Within r2SCANh, AsBi$_{2}$Ca$_{4}$O$_{12}$P [#8] is found to have a computed band gap E$_{g}$ of 4.6 eV.
In experiments on GeIrTi (Pnma), the band gap is 0 eV (a metal, no gap). GeIrTi [#187] was studied in HSE06 hybrid DFT, where its computed band gap E$_{g}$ equals 0.0 eV.
AlRu$_{4}$Ti$_{3}$ [#139] was studied in HSE06 hybrid DFT, where its computed band gap E$_{g}$ equals 0.0 eV.
BFe$_{2}$Ni [#62] was studied in PBEsol+DMFT, where its computed band gap E$_{g}$ equals 0.0 eV.